Simulation summary

At the LDA level, Sr3TaTi2O9 in P-3m1 shows a near-Fermi-level density of states (DOS, window half-width ≈ 0.4 eV) of 0.197 states/eV per atom.
At the PBE0 level, Sb_Se (4-fold site) in Ag2SiSe3 in P21/c (1 in 12) shows a calculated largest gap near EF of 1.629 eV, a calculated energy separation between the highest filled and lowest empty states of 1.629 eV, a total spin moment per cell of 1 μB and a maximum local spin moment of 0.460 μB.
At the BEEF-vdW level, a (11-20) slab of Hf2ZrNbN3 in R3m (7.9 Å film) shows a near-Fermi-level density of states (DOS, window half-width ≈ 0.2 eV) of 0.558 states/eV per atom.
According to LDA, TlCuSe in P4/nmm (remark: doubtful: it includes the strain energy of another functional's geometry) has a formation energy of -0.16 eV per atom. When it is measured, the formation enthalpy is -81.37 kJ/mol (298 K, EMF of cells with a Cu+ solid electrolyte).
According to r2SCAN+SOC, a (110) film of PtCuAl (about 8 Å thick) has an E_vac − EF of 4.58 eV.
According to r²SCAN, In substituting for Ga (6-fold site) in BaIr2Ga3 in Cmcm (1 in 12) has a near-Fermi-level density of states (DOS, window half-width ≈ 0.4 eV) of 0.406 states/eV per atom.
According to HSE06, Ru_Nb in KNaEuNbO5 in P4/nmm (1 in 4) (remark: doubtful: it includes the strain energy of another functional's geometry) has a substitutional energy of 8.41 eV.
At the PBEsol level, TiV2 in I4/mmm shows an elastic tensor component C13 of 114.2 GPa, an elastic tensor component C33 of 249.9 GPa, an elastic tensor component C44 of 19.18 GPa, a polycrystalline Poisson's ratio ν (Hill average) of 0.387, a polycrystalline longitudinal elastic wave velocity vl of 5.970 km/s and a transverse acoustic velocity vT in polycrystalline form of 2.563 km/s.
At the LDA level, a (100) slab of Ru5Ir4 in I4/mmm (16.1 Å film) shows an E_vac − EF of 4.52 eV.
At the LDA level, a neutral H vacancy in NaAlH4 in I41/a (60-atom cell) shows a total spin moment per cell of 1 μB and a maximum local spin moment of 0.152 μB.
According to HSE06, neutral Na_i in CsNaHgS2 in C2/m (30-atom cell, from the pure elements) (remark: doubtful: it includes the strain energy of another functional's geometry) has a formation energy of 1.11 eV.
According to r²SCAN, Zr5NbPt2 in P-4m2 has a near-Fermi-level density of states (DOS, window half-width ≈ 0.4 eV) of 0.925 states/eV per atom.
At the r²SCAN level, Pd3Cu2 in I4/mmm shows a crystallographic density Dx of 10.90 g/cm³, a ⟨dNN⟩ of 2.612 Å and a mean nearest-neighbour (NN) distance of palladium for a coordination number of 12 of 2.699 Å.
According to TPSS, Hf2Fe2IrRhAlIn in I212121 has a calculated Eg of 0.00 eV.
According to r²SCAN, neutral V_W (next to 8 W) in W3Mo in Fm-3m (32-atom cell, Mo-rich) (remark: doubtful) has a formation energy of 3.42 eV.
According to N12, NaAg3Te4O14 in C2/m has a calculated Eg of 0.00 eV.
According to MS1, HfAu5Ag2 in Fmmm has a near-Fermi-level density of states (DOS, window half-width ≈ 0.4 eV) of 0.318 states/eV per atom.
At the r²SCAN level, a neutral Ge vacancy (site 1 of 4) in SnGe4S2Se3 in R3m (40-atom cell, from the pure elements) (remark: doubtful: it relaxed to a cell whose proportions differ from the given one's by over 8%) shows a formation energy of 0.18 eV.
At the r2SCAN+rVV10 level, Pb_Bi in MgBi2O6 in P42/mnm (6.25% Pb) (remark: doubtful: the moment doesn't fit the electron count, so bands are partly filled on this k-mesh) shows a total spin moment per cell of 0.750 μB and a maximum local spin moment of 0.079 μB.
At the r2SCAN+D3(BJ)-ATM level, S_P in Ga3AlPAs3 in P3m1 (1 in 4) (remark: doubtful) shows a calculated largest gap near EF of 0.797 eV.
According to HSE06, Sc_Ca in Ba2SrCa in F-43m (1 in 8) has a near-Fermi-level density of states (DOS, window half-width ≈ 0.4 eV) of 1.205 states/eV per atom.
At the r2SCAN+rVV10 level, a (100) slab of SrCo2GeP in I4mm (7.5 Å film) (remark: doubtful: it includes the strain energy of another functional's geometry) shows a specific surface energy of 1.61 J/m².
At the SG4 level, a (001) slab of SrBiAs in Cmcm (4.3 Å film) shows an E_vac − EF of 3.82 eV.
According to PBEsol, a neutral Si-on-Pd antisite in Ba2Pd6SiAs in R-3m (30-atom cell) has a near-Fermi-level density of states (DOS, window half-width ≈ 0.4 eV) of 0.377 states/eV per atom.
At the PBEsol+DMFT level, TaVSi in P-62m shows a max. long-lived d moment (PM state) of 0.540 μB and a max. d-shell μ_inst of 1.912 μB.
According to PBEsol, Ba8V7O22 in R-3m has an electron spin polarization in an energy window around EF of 37.38 % and a maximum local spin moment of 1.383 μB.
According to r²SCAN, Sn_Ti in AlB2-type titanium diboride (1 in 8) has a lattice parameter a of 3.029 Å, a c lattice constant of 3.330 Å, an average distance from the dopant site to its 12 nearest neighbors of 2.477 Å and a ΔV/V (per-atom volumes) of 3.645 %.
At the r²SCAN level, Cr_Nb in Nb2O5 (niobium pentoxide) in C2/m (1 in 8) (remark: doubtful: it relaxed to a cell whose proportions differ from the given one's by over 8%) shows a total spin moment per cell of 1 μB and a maximum local spin moment of 0.824 μB.
According to HSE06, B_C (site 2 of 3) in NbSi4C5 in I-4m2 (1 in 25) has a near-Fermi-level density of states (DOS, window half-width ≈ 0.4 eV) of 0.200 states/eV per atom.
According to SevenNet-0 (machine-learned potential), neutral V_Cl in a sheet of CoCl3 (cobalt(III) chloride) (32-atom cell, Cl-rich) has a formation energy of 0.51 eV.
At the AM05 level, neutral V_Pb (next to 6 Te) in Pb4CdSTe4 in C2/m (30-atom cell) (remark: doubtful: the moment doesn't fit the electron count, so bands are partly filled on this k-mesh) shows a total spin moment per cell of 0.871 μB and a maximum local spin moment of 0.045 μB.
At the MACE-MPA-0 (machine-learned potential) level, La4Co3NiO10 in P-1 shows a mean atomic volume of 13.5 Å^3/atom.